Computed values

Formula  Symmetry  Case  Theory  Computed band gap [eV]  expt.
Ca₅B₃O₉F  Cm  -1.5% uniaxial strain along [010]  DD-r²SCANH  8.1  -
LaAu₂AgAl₂  P-3m1  on the lattice of SrAu2AgAl2  HISS  0.0  -
VW₂  I4/mmm  +3% shear strain between [001] and [110]  TM  0.0  -
Pt3Al  P-6m2  on the lattice of Au3Al  HISS  0.0  -
KSr₂AsO  P4/mmm  -  DFT-HSE06  1.3  -
BeGeN₂  I-42d  -  rMS-RPBEl  3.5  BeGeN2 (Pmc21): band gap 4.9 eV (powder, diffuse reflectance)
NiPt5Fe2  I4/mmm  -  HSEsol  0.0  -
Ge₂Si  P-3m1  -0.75% biaxial strain in the (0001) plane  PBEsol+SOC  0.2  -